| formula | space group | system | theory | volume per atom [A^3/atom] | experiment |
|---|---|---|---|---|---|
| Ba3ThPo2O9 | P-3m1 | - | HSE06 hybrid DFT | 17.9 | - |
| AcCuCl4 | P-6 | - | r2SCAN+rVV10 | 25.8 | - |
| TlSbF6 | R-3 | - | DFT (PBE) | 18.5 | - |
| Ag2MnGaO4 | C2/m | - | r2SCAN meta-GGA | 12.1 | - |
| Pd2Si | I4/mmm | non-spin-polarized | r2SCAN meta-GGA | 15.3 | Pd2Si (P-62m): volume 13.94 Å³/atom (diffraction) |
| Cs5Au2Bi | R-3m | - | DFT (PBE) | 57.3 | - |
| LiLuO2 | Pnma | - | HSE06 hybrid DFT | 11.7 | - |
| Na4SnSe4 | P-42m | - | r2SCAN+rVV10 | 30.8 | - |
| SrLaCr2O6 | P1 | - | r2SCAN+U | 11.4 | - |
| WReP | F-43m | - | rev-vdW-DF2 | 16.6 | - |
| zircon LuVO4 | - | - | DFT (PBE) | 13.1 | volume 12.80 Å³/atom (298 K, diffraction) |
| ZnMoTeO6 | P21212 | - | r2SCAN+rVV10 | 12.9 | volume 13.16 Å³/atom (293 K, diffraction) |
| Tl4CdTe3 | I4/mcm | - | r2SCAN meta-GGA | 31.5 | - |
| Y2MnSi2 | C2/m | - | r2SCAN meta-GGA | 20.2 | - |
| cubic Laves phase LaIr2 | - | - | DFT (PBE) | 19.3 | volume 18.92 Å³/atom (diffraction) |
| SmAgGe | P-62m | - | DFT (PBE) | 21.9 | - |
| Li5Mo3O8 | R3m | - | r2SCAN meta-GGA | 8.9 | - |
| KHg2TaF6 | Fm-3m | - | r2SCAN meta-GGA | 21.0 | - |
| CsAuSe | Cmcm | - | HSEsol | 35.5 | volume 35.34 Å³/atom (diffraction) |
| Rb2HfOF4 | Pnma | - | r2SCAN+rVV10 | 17.3 | - |
| CoThI5Br | P1 | - | r2SCAN+U | 42.0 | - |
| NiMn8Cl18 | P-3m1 | - | r2SCAN+U | 22.6 | - |
| TiMn3Sb4 | P63/mmc | - | r2SCAN meta-GGA | 21.6 | - |
| Tl3Mg2F7 | I4/mmm | - | r2SCAN meta-GGA | 18.0 | - |